Calculated properties

crystal & symmetry & case & theory & theoretical bandgap energy [eV] & experiment \\
\hline
zinc tungstate & P2/c, no. 13 & +1.5% uniaxial strain along [100] & HSE06@PBE & 4.75 & - \\
ZnSnO3 & R32 & - & PBE+D3 & 1.24 & ZnSnO3 (R-3): band gap 3.7 eV (powder, optical absorption) \\
Cs2SnGeCl6 & P4/m, no. 83 & - & DFT-PBEsol & 0.50 & - \\
carobbiite (potassium fluoride) & - & - & B3PW91 & 8.78 & band gap 10.9 eV \\
WMo2S4TeSe & - & two-dimensional (2D) nanosheet & GFN1-xTB (tight binding) & 1.59 & - \\
TiMoS4 & P-6m2 & at 0.5 GPa & r2SCAN+D3(BJ)-ATM & 0.00 & - \\
rubidium fluoride & Fm-3m, no. 225 & +2% uniaxial strain along [110], other dimensions held & hybrid DFT (HSE06) & 7.94 & unstrained RbF (NaCl structure, Fm-3m): band gap 10.3 eV \\
Al4TeSe2S & P3m1, no. 156 & +2.25% shear strain between [1-100] and [0001] & GW (G₀W₀@PBE) & 1.43 & - \\
PbSrTi2O6 & Fm-3m, no. 225 & - & PBEsol0 & 3.83 & Pb0.5Sr0.5TiO3 (alloy): optical gap 3.55 eV (film) \\
KBe2BO3Cl2 & R32 & - & PBEsol+D3(BJ) & 5.52 & - \\
silicon carbide & P3m1, no. 156 & +2.25% shear strain between [0001] and [1-100] & HSE06@PBE & 2.55 & unstrained SiC (phase not stated): band gap 3.26 eV \\
Hf5CN4 & R-3m, no. 166 & -2.4% biaxial strain in the (0001) plane & DFT-PBE & 0.00 & - \\